According to PBEsol, scandium aluminate in P6_3/mmc, No. 194 has an elastic constant C13 of 147.8 GPa, an elastic constant C33 of 311.9 GPa, an elastic constant C44 of 135.9 GPa, a Poisson's ratio (Hill average) of 0.283, a longitudinal speed of sound in a polycrystal of 9.480 km/s and a transverse speed of sound in a polycrystal of 5.214 km/s. In experiments on ScAlO3 (Pnma), the longitudinal speed of sound is 9.25 km/s (polycrystal, bulk density 4.15 g/cm3). In experiments on ScAlO3 (perovskite, Pnma), the transverse speed of sound is 5.72 km/s (isotropic aggregate value). According to PBE, PbSi9 in I-4 has an elastic constant C13 of 50.67 GPa, an elastic constant C33 of 133.1 GPa, an elastic constant C44 of 65.20 GPa, a Poisson's ratio (Hill average) of 0.218, a longitudinal speed of sound in a polycrystal of 6.564 km/s and a transverse speed of sound in a polycrystal of 3.941 km/s. At the rVV10 level, FeNbTe2Se2 in P-6m2, No. 187 shows an elastic constant C13 of 17.27 GPa, an elastic constant C33 of 60.11 GPa, an elastic constant C44 of 4.80 GPa and a largest spin moment on one atom of 1.843 μB. According to PBE+D3(BJ), 1T-titanium diselenide has an elastic constant C13 of 17.76 GPa, an elastic constant C33 of 62.01 GPa, an elastic constant C44 of 22.66 GPa and a Poisson's ratio (Hill average) of 0.214. Experimentally, it has a C33 of 39 GPa and a C44 of 14.3 GPa (trigonal, single crystal, inelastic neutron scattering). At the PBEsol level, anti-NiAs-type niobium nitride shows an elastic constant C13 of 168.7 GPa, an elastic constant C33 of 805.3 GPa, an elastic constant C44 of 276.4 GPa, a Poisson's ratio (Hill average) of 0.259, a longitudinal speed of sound in a polycrystal of 8.371 km/s and a transverse speed of sound in a polycrystal of 4.775 km/s. When NbN (hexagonal epsilon-NbN, P63/mmc) is measured, the Poisson's ratio is 0.272 (ceramic, 300 K, ultrasonic interferometry), the longitudinal speed of sound is 8.77 km/s (ceramic, 300 K, ultrasonic interferometry) and the transverse speed of sound is 4.91 km/s (ceramic, 300 K, ultrasonic interferometry). According to PBE, ordered Ga0.6Al0.4As0.8P0.2 in R3m, No. 160 has an elastic constant C13 of 30.57 GPa, an elastic constant C33 of 137.8 GPa, an elastic constant C44 of 37.20 GPa, a Poisson's ratio (Hill average) of 0.238, a Vickers hardness (empirical estimate) of 6.345 GPa and a longitudinal speed of sound in a polycrystal of 5.344 km/s. According to LDA, ordered Ga0.5Al0.5As0.5Sb0.5 in R3m, No. 160 has an elastic constant C13 of 31.35 GPa, an elastic constant C33 of 128.6 GPa and an elastic constant C44 of 33.12 GPa. At the PBEsol level, Al3As2Sb in I-4m2, No. 119 shows an elastic constant C13 of 49.10 GPa, an elastic constant C33 of 95.04 GPa and an elastic constant C44 of 44.59 GPa. According to PBE, ordered In0.25Sc0.25Al0.5N in P3m1, No. 156 has an elastic constant C13 of 101.3 GPa, an elastic constant C33 of 267.8 GPa, an elastic constant C44 of 60.60 GPa, a Poisson's ratio (Hill average) of 0.303, a longitudinal speed of sound in a polycrystal of 7.578 km/s and a transverse speed of sound in a polycrystal of 4.032 km/s. At the PBEsol level, Ba3SnHf2O9 in P4/mmm, No. 123 shows an elastic constant C13 of 85.16 GPa, an elastic constant C33 of 324.0 GPa and an elastic constant C44 of 92.76 GPa. At the PBE level, La2PbSnO6 in R-3, No. 148 shows an elastic constant C13 of 37.46 GPa, an elastic constant C33 of 114.3 GPa, an elastic constant C44 of 33.00 GPa, a Poisson's ratio (Hill average) of 0.296, a longitudinal speed of sound in a polycrystal of 4.452 km/s and a transverse speed of sound in a polycrystal of 2.395 km/s. At the r2SCAN level, TiAlC2 in P4/mmm, No. 123 shows an elastic constant C13 of 139.1 GPa, an elastic constant C33 of 377.3 GPa, an elastic constant C44 of 103.0 GPa, a Poisson's ratio (Hill average) of 0.277, a longitudinal speed of sound in a polycrystal of 9.686 km/s and a transverse speed of sound in a polycrystal of 5.381 km/s.